With r2SCAN+rVV10, we obtain for the rhombohedral Sc4Sb3Se (01-18) surface in R-3m, #166 a surface energy σ of 0.68 J m-2.
Calculations on Ta_i in rhombohedral In3AlO6 in R-3, #148 with the study of a defect (r2SCAN, against HSE06's band edges) yield a ΔHf of the defect at EF = E_VBM + Eg/2 in its most favorable growth limit of 2.00 eV and an interstitial E_f at EF = Eg/2 (elemental chemical potential) of -1.50 eV.
With r2SCAN+rVV10, we obtain for monoclinic CdSnBiAs in Cc, #9 a K0 of 43 GPa.
With DFT-r2SCAN, we obtain for orthorhombic BaCd2O3 in Pmmn, #59 a K0 of 101 GPa.
Calculations on the tetragonal Nb3B2 (210) surface in P4/mbm, #127 with DFT-r2SCAN yield a workfunction of 4.38 eV. Experimentally, Nb3B2 (P4/mbm) has a work function of 3.37 eV (298 K).
Calculations on neutral V_Ir in fcc Ir with r2SCAN with the RPA's correction yield an Ir vacancy formation energy with RPA correction of 1.94 eV.
With DFT-r2SCAN, we obtain for tetragonal ScCo2B2 in I4/mmm, #139 a crystallographic density Dx of 6.07 g/cm3, a decomposition energy ΔEd (compound minus competing phases) of -11 meV per atom, a cohesive energy per atom of 5.71 eV/atom and a DOS at the Fermi level of 0.36 per eV per atom.
Calculations on the (100) surface of Ca3Mo2O7 in Cc with r2SCAN+U (remark: with the H2O split) yield an energy change upon H2O adsorption on a metal or metalloid ion of -1.57 eV and an E_ads(H2O) − E_ads(NH3) on a metal or metalloid ion of -0.79 eV.
Calculations on a neutral Se vacancy in BaB2Se6 in Cmce (Se-rich) with r2SCAN+rVV10 yield an E_form of 1.27 eV.
Calculations on rhombohedral LiBiO3 in R-3, #148 with DFT-HSE06 yield a magnetic moment per atom of 0.00 μB per atom.
With DFT-r2SCAN, we obtain for neutral V_N in rhombohedral CaNbN2 in R-3m, #166 (N-rich growth conditions) an E_form of 3.28 eV.
Calculations on cubic FeAl4 in Im-3m, #229 with DFT-r2SCAN yield an average energy of a set of vacancies of 1.77 eV.
With DFT-r2SCAN, we obtain for rhombohedral TlSbTe2 in R-3m, #166 a volume per atom of 34.2 A^3/atom. As measured, it has a volume of 32.93 Å³/atom (diffraction).
With DFT-r2SCAN, we obtain for tetragonal Ti2NiAl3 in P4/mmm, #123 a volume per atom of 14.6 A^3/atom.
With DFT-HSE06, we obtain for trigonal LiGdTe2 in P3m1, #156 a calculated band-gap energy of 1.79 eV.
With DFT-r2SCAN, we obtain for triclinic Ba3SrMo4O16 in P1, #1 a separation between the self-trapped electron level and the bottom of the conduction band of 1.95 eV, a stabilization energy due to electron self-trapping of 0.90 eV and a depth of the self-trapped electron level on Mo of 1.95 eV.
With r2SCAN+U, we obtain for NiAsO3 in P-31m a maximum on-site magnetic moment of 1.70 μB, a net magnetization of 0.00 T and a magnetic energy difference ΔE = E_other − EFM (lowest-energy other order) of -11 meV per magnetic atom.
Calculations on rhombohedral La3SnO6 in R-3, #148 with DFT-r2SCAN yield a magnetic moment per atom of 0.00 μB per atom.
Calculations on YTa3N6 in P21/m (start: r²SCAN) with G0W0@r2SCAN yield a G0W0-corrected r2SCAN minimum direct band gap of 1.26 eV and a G₀W₀/r²SCAN gap difference Eg(direct) − Eg(fundamental) of 0.00 eV.
With r2SCAN+rVV10, we obtain for the rocksalt InSb (210) surface in Fm-3m, #225 a workfunction of 4.42 eV. As measured, InSb (F-43m) has a work function of 4.62 eV.
Calculations on Mg2SnGeN4 in Pc with r2SCAN+rVV10 yield a calculated band-gap energy of 2.30 eV.
With DFT-r2SCAN, we obtain for orthorhombic Sm4PdCu3 in Pmm2, #25 a volume per atom of 22.9 A^3/atom.
With the study of doping limits (r2SCAN+rVV10, against HSE06's band edges), we obtain for trigonal HgCd4Se5 in P3m1, #156 an EC − EF at the n-type doping limit of -0.50 eV and a p-type doping limit above the VBM of -0.11 eV.
With r2SCAN+D4, we obtain for orthorhombic AuGeTe in Pmn21, #31 a G of 14 GPa and a Young's modulus E of 38 GPa.
Calculations on the trigonal BaCa2MgSi2O8 (0001) surface in P-3, #147 with DFT-r2SCAN (remark: about 1.7 eV less on a face of like energy) yield an electron affinity Eea calculated with a semilocal XC functional of 0.11 eV and a semilocal ionization energy of 6.13 eV.
With G0W0 with spin-orbit coupling, we obtain for tetragonal PbSnF4 a calculated band-gap energy of 5.35 eV. When PbSnF4 (fluorite, Fm-3m) is measured, the band gap is 3.5 eV (quenched to room temperature).
With r2SCAN+U, we obtain for monoclinic Bi5Fe2O12 in C2/m, #12 a ΔEf of -1.33 eV/atom.
Calculations on Zr4AlC2 in Cmcm with DFT-r2SCAN yield a ΔEf of -0.73 eV/atom.
With DFT-r2SCAN, we obtain for AlB2-type CrB2 in P6/mmm a maximum on-site magnetic moment of 1.91 μB, a net magnetization of 0.00 T, an absolute spin polarisation at the Fermi level of 0.00 % and a magnetic energy difference ΔE = E_other − EFM (lowest-energy other order) of -28 meV per magnetic atom. Measurements on CrB2 (P6/mmm) find an ordered moment of 0.5 μB (hexagonal C32 (AlB2-type), single crystal, for Cr, neutron scattering).
With the study of adsorption in HSE06 (starting from r2SCAN's structures), we obtain for the (100) surface of K4Au8Ga in C2/m (remark: on one of two sides that nearly tie) a ΔE_H* (HSE06) of -0.42 eV.
Calculations on Mg3ZnTe4 in Pmm2 with r2SCAN+rVV10 yield a G of 15 GPa and a Young's modulus E of 41 GPa.
Calculations on Mo16FeNi31 in Fmm2 (no spin) with DFT-r2SCAN yield a ΔEf of -0.02 eV/atom.